Computed values

orthorhombic cobalt nickel silicide (CoNi3Si8) in Cmmm, #65, neutral Ni vacancy (V_{Ni}) (site 2 of 2), 24-atom cell
functional: r2SCAN
density of states N(E) averaged over approximately EF ± 0.4 eV: 0.225 states/eV per atom

Pb3ZrTi2O9 in Cm
functional: PBEsol
lattice parameter a: 10.10 Å
lattice parameter b: 5.605 Å
cell length c: 6.971 Å

AgMg2 in P63/mmc
functional: PBEsol
computed bandgap energy: 0.00 eV

monoclinic MgVSbO6 in Cm, #8
functional: PBE+U
remark: doubtful: it includes the strain energy of another functional's geometry
mixing enthalpy with respect to C2/m MgV2O6 and C2/m MgSb2O6: 37.78 meV/atom

monoclinic GeSi2N4 in Cc, #9, neutral Ge-on-Si antisite (Ge_{Si}) (site 1 of 2), 28-atom cell
functional: PBE
average nearest-neighbor outward relaxation at the defect site: 0.098 Å
largest displacement magnitude among host-lattice atoms: 0.103 Å

WMoO6 in Pm, neutral O vacancy (site 1 of 6), 32-atom cell
functional: rVV10
largest displacement magnitude among host-lattice atoms: 0.464 Å

Al3InN4 in Pm-3m, neutral Al vacancy, 32-atom cell, from the pure elements
functional: LDA
remark: doubtful: it includes the strain energy of another functional's geometry
formation energy: 5.45 eV

monoclinic ordered Hf0.5Zr0.5O2 in P2_1/m, #11, (010)-oriented surface, 7.2 Å film
functional: PBE
electron affinity χ: 2.34 eV

monoclinic ZrO2 in P2_1/c, #14, (001)-oriented surface, 10.4 Å film
functional: PBEsol
surface energy per unit area: 1.52 J/m^2
experiment: ZrO2 (monoclinic, P21/c): mean surface energy 3.4 J/m² (surface enthalpy, anhydrous surface, averaged over facets, calorimetry on nanoparticles)

W2Se3Te in C2/m, sheet, 1 layer
functional: HSE06@PBE
computed bandgap energy: 1.99 eV

orthorhombic osmium antimonide (OsSb2) in Pnnm, #58
functional: SevenNet-0 (machine-learned potential)
heat of formation: -0.03 eV/atom
experiment: formation enthalpy -22.2 kJ/mol (powder, high-temperature direct synthesis calorimetry)

orthorhombic Si2CGe in Pmn2_1, #31, (100)-oriented surface, 12.4 Å film
functional: PBE
electron affinity χ: 4.73 eV

tetragonal Pb3STe2 in I4/mmm, #139, (100)-oriented surface, 11.1 Å film
functional: r2SCANh
remark: doubtful: the step to a band edge, which was taken from another method's bands, may not hold here
E_vac − E_VBM: 4.75 eV

orthorhombic nickel germanide (Ni2Ge) in Pnma, #62
functional: PBE
V/N: 12.0 Å³/atom

alpha-MgCl2 in R-3m, #166, freestanding sheet, 2 layers
functional: PBE+D3(BJ)
electron affinity χ: 2.25 eV

Ti2TaVSi4 in Pmm2, Nb substituting for V, 1 in 4
functional: r2SCAN
density of states N(E) averaged over approximately EF ± 0.4 eV: 0.498 states/eV per atom

rhombohedral PbCdSeTe in R3m, #160, (11-20)-oriented surface, 4.3 Å film
functional: PBE
computed minimum vertical band gap: 1.952 eV

orthorhombic Ga in Cmce, #64, (010)-oriented surface, 15.5 Å film
functional: MS2
remark: doubtful: it includes the strain energy of another functional's geometry
surface energy per unit area: 1.11 J/m^2
experiment: Ga (Cmce): mean surface energy 0.767 J/m² (283 to 293 K)

Sr2In2GaPb in P3m1
functional: PBE+D3
remark: doubtful
density of states N(E) averaged over approximately EF ± 0.4 eV: 0.457 states/eV per atom

monoclinic ruthenium nickel silicide (RuNiSi2) in P2_1, #4, (100)-oriented surface, 9.1 Å film
functional: r2SCAN
surface energy per unit area: 2.61 J/m^2

orthorhombic CoFe intermetallic in Imma, #74, (001)-oriented surface, 7.9 Å film
functional: PBE
magnetization M: 2.23 μB per atom

trigonal Ni2RuAl3 intermetallic in P-3m1, #164
functional: PBE
ab-plane ρ × λ: 10.97 10⁻¹⁶ Ω m²
(ρλ)_c: 10.48 10⁻¹⁶ Ω m²
mixing enthalpy with respect to Pm-3m RuAl and Pm-3m NiAl: 0.906 meV/atom

tetragonal WNi intermetallic in P4/mmm, #123, (110)-oriented surface, 11.3 Å film
functional: PBEsol
remark: doubtful
density of states N(E) averaged over approximately EF ± 0.2 eV: 0.921 states/eV per atom

SrMgF4 in Cmc21, (010) surface, 7.4 Å film
functional: PBE
surface energy per unit area: 0.34 J/m^2

monoclinic LuScSi2O7 in C2, #5, substitutional Cd on the Sc site (Cd_{Sc}), 1 in 4
functional: RPBE
net magnetic moment of the simulation cell (spin only): 0.998 Bohr magnetons
largest atomic spin magnetic moment: 0.120 Bohr magnetons

rock-salt NaBr, (110)-oriented surface, 4.2 Å film
functional: HSE06@PBE
E_vac − E_VBM: 7.05 eV

tetragonal ordered CdS0.5Se0.5 in P4/mmm, #123, neutral Cd vacancy (V_{Cd}) (next to 2 S and 4 Se), 32-atom cell
functional: PBE+D3
remark: doubtful
density of states N(E) averaged over approximately EF ± 0.4 eV: 0.319 states/eV per atom

rhombohedral ordered Ga0.8Al0.2Sb in R3m, #160, (11-20)-oriented surface, 8.8 Å film
functional: SevenNet-l3i5+D3(BJ) (machine-learned potential)
surface energy per unit area: 0.64 J/m^2

tetragonal CoPtNi intermetallic in P4/nmm, #129
functional: PBE
density of states N(E) averaged over approximately EF ± 0.2 eV: 1.197 states/eV per atom
spin polarisation of the electronic states near the Fermi level: -67.02 %
largest atomic spin magnetic moment: 1.773 Bohr magnetons

B1 LaS
functional: revPBE
density of states N(E) averaged over approximately EF ± 0.4 eV: 0.530 states/eV per atom

YScAlN3 in Pm, neutral N vacancy (site 3 of 6), 24-atom cell
functional: optB88-vdW
computed largest spacing between adjacent energy levels near the Fermi level: 0.291 eV
computed HOMO-LUMO gap: 0.000 eV

monoclinic copper indium aluminum oxide (Cu3In2AlO6) in C2/m, #12
functional: PBEsol
remark: without LO-TO splitting
highest optical phonon frequency at Γ: 726 cm^-1